Compound, Space group, Case, Functional, Remark, Result, lab value
TiVS4, #10, with the lattice vectors of HfVS4, AM05+SOC, -, DOS near EF (about ±0.2 eV) 0.641 states/eV per atom; largest on-site spin moment 1.040 Bohr magnetons; maximum absolute local orbital moment 0.030 Bohr magnetons, -
In3P2Sb, #119, -, r²SCAN, without LO-TO splitting, top zone-centre optical mode 306 cm-1, "In3P2Sb (alloy, F-43m): highest zone-centre phonon 295 cm⁻¹ (film, room-temperature Raman scattering)"
MgRhZn, #38, +2% (100) biaxial strain, PBEsol, without LO-TO splitting, top zone-centre optical mode 332 cm-1, -
NaAgTe, F-43m, -, RPA@r2SCAN, -, heat of formation -0.6 eV/atom, -
Hg2Zn2SSe3, #160, -, r²SCAN, -, cell parameter a 4.111 Å; cell parameter along the c axis 41.19 Å; mass per unit volume 6.618 g/cc; mean nearest-neighbor separation 2.500 Å, -
Ga4C3, #166, -0.8% (0001) biaxial strain, PET-OMat-S (machine-learned potential), -, strain energy 1.845 meV atom⁻¹; average in-plane stress (σxx + σyy)/2 (tensile > 0) -2.957 GPa, -
KRhSe2, R3m, +1.5% biaxial strain in the (0001) plane, PBEsol, without LO-TO splitting, top zone-centre optical mode 233 cm-1, -
GaN, #160, pressure: 7.5 GPa, PBEsol, -, lowest zone-center optical phonon frequency (negative if imaginary) 86.14 cm-1; average ε∞ 5.777; long-wavelength index of refraction (isotropic average) 2.404; Δn (ne − no) 0.017, "GaN (P63mc) at ambient pressure: refractive index 2.33; GaN (wurtzite, P63mc) at ambient pressure: electronic permittivity 5.35 (high-frequency)"
ScTi, #164, "superlattice, 4/4 stacking", SevenNet-l3i5 (machine-learned potential), -, heat of formation 0.0 eV/atom, -
BeTe, #136, -, SevenNet-0 (machine-learned potential), -, lowest zone-center optical phonon frequency (negative if imaginary) 39.09 cm-1, -
Ti3CrN4, #221, -, RPA@PBEsol, doubtful: it includes the strain energy of another functional's geometry, heat of formation -1.4 eV/atom, -
Ga3Al2BP6, #156, with the lattice vectors of Ga3Al2BAs6, PBEsol, -, computed VBM–CBM gap 0.6 eV, -
Al4PAs2Sb, #160, -, r²SCAN, -, average electron effective mass 0.33 m₀, -
Pb2InTaO6, #123, -, PBEsol, -, computed VBM–CBM gap 1.4 eV, -
Ta2Nb2CN, #44, -, r²SCAN, -, DOS near EF (about ±0.2 eV) 0.740 states/eV per atom; direction-averaged Drude plasma frequency 3.446 eV; direction-averaged ρλ 12.63 10⁻¹⁶ Ω m², -
LaZnAuAg, #160, -, r²SCAN, -, room-temperature resistivity 50 μΩ-cm, -